Simulation summary

Task: estimate the HSE06 result for InGa6P7 in R3m (+1% biaxial strain in the (0001) plane).
Answer: volume 21.5 Å³ per atom

Q: What does LDA give for rhombohedral Sc2Se3 in R-3m?
A: The average electron effective mass is 0.47 m₀.

Task: estimate the PBEsol result for trigonal Al2Ge2MgSr in P-3m1.
Answer: compression modulus 50 GPa

Task: estimate the rev-vdW-DF2 result for tetragonal Ge3LaNi in I4mm.
Answer: computed band gap 0.00 eV

Q: What does rev-vdW-DF2 give for orthorhombic AtCl2Li3 in Imm2 (-2.4% biaxial strain in the (001) plane)?
A: The volume is 24.6 Å³ per atom.

Q: What does AM05 give for monoclinic Cd2Hg4S5Se in Cm?
A: The formation energy is -0.47 eV atom⁻¹.

Task: estimate the r2SCAN result for rhombohedral BeCd5Te6 in R3.
Answer: calculated density 5.647 g/cc, avg. NN distance rNN 2.678 angstrom, unit-cell parameter a 7.819 angstrom, lattice parameter c 22.27 angstrom and average of the 4 shortest interatomic distances from the Be site 2.503 angstrom

Q: What does HSE06 give for monoclinic PSrZn in C2/m?
A: The volume is 23.9 Å³ per atom.

Task: estimate the PBEsol result for ZnInAlSe3S in P1.
Answer: compression modulus 38 GPa

Task: estimate the AM05 result for tetragonal Be2SSe in P-4m2 (-1% biaxial strain in the (100) plane).
Answer: computed band gap 2.38 eV

Task: estimate the PBEsol+SOC result for delafossite CoO2Pd.
Answer: mean density of states in a window of roughly ±0.2 eV centred on EF 0.198 states/eV per atom

Q: What does SevenNet-0 (machine-learned potential) give for rutile HfO2 in P42/mnm?
A: The volume is 12.7 Å³ per atom.
Experiment gives HfO2 (P21/c) a volume of 11.53 Å³/atom (diffraction).